Calculated properties

In experiments on Y2C (R-3m) at ambient pressure, the volume is 22.71 Å³/atom (diffraction). PW91 predicts that Y2C (space group R-3m) (at 1.5 GPa) has a volume of 22 Å³/atom. As measured, Zn2SiO4 (R-3) has a volume of 12.42 Å³/atom (diffraction). PET-OMat-S (machine-learned potential) gives cubic spinel zinc silicate a volume of 10 Å³/atom. r²SCAN+D3(BJ) gives rock-salt magnesium selenide (space group Fm-3m, cubic) a volume of 20 Å³/atom. BLYP gives CdPbSnSe3 (space group P3m1) a volume of 29 Å³/atom. Measurements on unstrained Ca3NSb (Pm-3m) find a volume of 22.87 Å³/atom (diffraction). GGA-PBEsol gives cubic antiperovskite Ca3NSb (-1% (111) biaxial strain) a volume of 22 Å³/atom. PET-OMAD-S (machine-learned potential) predicts that RbBiS2 (space group R-3m, rhombohedral) has a volume of 28 Å³/atom. In experiments on unstrained ZnO (P63mc), the volume is 11.80 Å³/atom (diffraction). PET-MAD-S 1.6 (machine-learned potential) predicts that zinc-blende ZnO (uniaxially strained by +1.2% along [110]) has a volume of 12 Å³/atom. In experiments on unstrained Ti2Cd (I4/mmm), the volume is 18.36 Å³/atom (diffraction). r²SCAN gives Ti2Cd (space group I4/mmm, tetragonal) (-0.8% (001) biaxial strain) a volume of 18 Å³/atom. GGA-PBEsol gives chalcopyrite GaAlAs2 a volume of 23 Å³/atom. r²SCAN predicts that Ti2CSn MAX phase has a volume of 15 Å³/atom. As measured, CaF2 (Fm-3m) at ambient pressure has a volume of 13.50 Å³/atom (100 K, diffraction). LDA gives cubic calcium fluoride (P = 5 GPa) a volume of 12 Å³/atom. As measured, SrPd2 (Fd-3m) has a volume of 19.77 Å³/atom (diffraction). r²SCAN predicts that cubic Laves phase SrPd2 has a volume of 20 Å³/atom. PET-OMat-S (machine-learned potential) gives TaSi2C3 (space group P3m1, trigonal) a volume of 12 Å³/atom. r²SCAN gives beta-MgPd3 a volume of 15 Å³/atom. When NiSi3P4 (I-42m) is measured, the volume is 17.22 Å³/atom (diffraction). LDA predicts that NiSi3P4 (space group I-42m, tetragonal) has a volume of 17 Å³/atom. Experiment gives unstrained Pt2Si (I4/mmm) a volume of 15.49 Å³/atom (diffraction). CHGNet 0.3.0 (machine-learned potential) predicts that Pt2Si (space group I4/mmm) (+1.5% uniaxial strain along [100]) has a volume of 16 Å³/atom. MACE-MPA-0 (machine-learned potential) gives WV2 (space group Fd-3m) a volume of 14 Å³/atom. Measurements on PtIn2 (Fm-3m) find a volume of 21.48 Å³/atom (diffraction). LAK predicts that PtIn2 (space group Fm-3m) has a volume of 23 Å³/atom. LDA predicts that AlBP2 (space group R3m, rhombohedral) has a volume of 16 Å³/atom. When CdCl2 (R-3m) is measured, the volume is 24.94 Å³/atom (diffraction). r²SCAN+D3(BJ) predicts that cadmium chloride (space group R-3m, rhombohedral) has a volume of 25 Å³/atom. r²SCAN predicts that TaWMoP3 (space group P3m1) has a volume of 15 Å³/atom. Experimentally, BaSnO3 (Pm-3m) has a volume of 13.87 Å³/atom (diffraction). rigid-ion Morse (force field) gives cubic barium stannate (space group Pm-3m, cubic) a volume of 14 Å³/atom. RPBE predicts that Nb2VN3 (space group P-6m2) has a volume of 10 Å³/atom. Measurements on AlAs (F-43m) find a volume of 22.67 Å³/atom (diffraction). PET-OMat-S (machine-learned potential) predicts that B3 aluminum arsenide has a volume of 24 Å³/atom. LDA predicts that InGaN2 (space group P3m1, trigonal) has a volume of 13 Å³/atom. optB88-vdW predicts that La6AlInN2 (space group Fm-3m, cubic) has a volume of 27 Å³/atom. PET-MAD-S 1.6+D3(BJ) (machine-learned potential) predicts that Al4SbP3 (space group P-43m, cubic) has a volume of 22 Å³/atom. r²SCAN gives Ni3PdIn2 (space group P-6m2) a volume of 16 Å³/atom. When Ba (Im-3m) at ambient pressure is measured, the volume is 62.50 Å³/atom (5 K, diffraction). GGA-PBEsol gives Ba (space group Im-3m) (at 4.5 GPa) a volume of 42 Å³/atom. Experimentally, Al (Fm-3m) at ambient pressure has a volume of 16.41 Å³/atom (diffraction). MEAM (force field) predicts that face-centered cubic aluminum (P = 6 GPa) has a volume of 15 Å³/atom. As measured, unstrained TiB2 (P6/mmm) has a volume of 8.59 Å³/atom (diffraction). PET-OMat-S (machine-learned potential) predicts that AlB2-type titanium diboride (space group P6/mmm, hexagonal) (+2% (0001) biaxial strain) has a volume of 9 Å³/atom. GGA-PBE predicts that Sn2SbAs (space group P4/mmm, tetragonal) has a volume of 27 Å³/atom.